Simulation summary

When the hafnium boride Hf5B6 in Cmmm is calculated with DFT-r2SCAN, the cell volume per atom is 12 Å³/atom.
When the scandium titanium oxide Sc2Ti2O7 in C2/m is calculated with DFT-HSE06, the cell volume per atom is 13 Å³/atom.
When La3GaOS5 (Pnma) is measured, the volume is 21.67 Å³/atom (diffraction). When La3GaOS5 in Pnma is calculated with DFT-r2SCAN, the cell volume per atom is 22 Å³/atom.
We ran DFT-r2SCAN on the lithium silver fluoride LiAg6F12 in P-1 and found that its cell volume per atom is 14 Å³/atom.
When the zirconium platinum antimonide Zr6PtSb2 in P-62m is calculated with DFT-r2SCAN, the cell volume per atom is 22 Å³/atom.
As measured, MgSn(BO3)2 (R-3) has a volume of 9.55 Å³/atom (diffraction). When MgSn(BO3)2 in R-3 is calculated with DFT-r2SCAN, the cell volume per atom is 10 Å³/atom.
When the silver mercury aluminum sulfide AgHg2AlS4 in I-42m is calculated with DFT-r2SCAN, the cell volume per atom is 24 Å³/atom.
We ran r2SCAN+rVV10 on Te3Se in C2/m and found that its cell volume per atom is 30 Å³/atom.
When ordered Zr0.5Ti0.5Te2 in P2/m is calculated with vdW-DF3-opt2, the cell volume per atom is 28 Å³/atom.
When the zirconium antimonide ZrSb in Cmcm is calculated with rev-vdW-DF2, the cell volume per atom is 23 Å³/atom.
When the potassium vanadium oxide K2V3O8 in P4bm is calculated with DFT-r2SCAN, the cell volume per atom is 16 Å³/atom.
We ran DFT-r2SCAN on the thorium carbide Th5C4 in R-3m and found that its cell volume per atom is 22 Å³/atom.